- La3Li2Sn2 (space group Immm): DFT (PBEsol) volume 28.3 Å³ per atom
- C₂₆H₁₂Br₄GaS₁₄ (space group P2₁/m), +1.6% biaxial strain in the (001) plane: HSE06+D3(BJ) volume 15.9 Å³ per atom [experimental value: unstrained C26H12Br4GaS14 (P21/m): volume 16.26 Å³/atom (298 K, diffraction)]
- FeCo₆Ga₃ (space group P2₁/m): MACE-MPA-0 (machine-learned potential) volume 11.8 Å³ per atom
- SiGe₃ (space group P3m1), +1.5% biaxial strain in the (0001) plane: GFN1-xTB (tight binding) volume 24.1 Å³ per atom
- Na4HF3 (space group Pm-3m): HSE06 hybrid DFT volume 12.8 Å³ per atom
- PdNiSn₂ (space group P4mm), +3% biaxial strain in the (001) plane: PET-OMat-S (machine-learned potential) volume 19.1 Å³ per atom
- CuInSn₂O₆ (space group R3), -4.5% uniaxial strain along [0001]: DFT (PBEsol) volume 12.0 Å³ per atom
- Y₂ScInN₄ (space group I4̄m2): PET-MAD-S 1.6 (machine-learned potential) volume 13.4 Å³ per atom
- Sc2In3YN6 (space group P3m1): HSE03 volume 12.5 Å³ per atom
- C2H4N2S2 (space group P21/c): r2SCAN+D3(BJ) volume 12.1 Å³ per atom
- MoNbC₂ (space group P6̄m2), at 5 GPa: DFT (PBEsol) volume 10.3 Å³ per atom
- VCo₂Ge (space group Fm3̄m): DFT (PBEsol) volume 11.5 Å³ per atom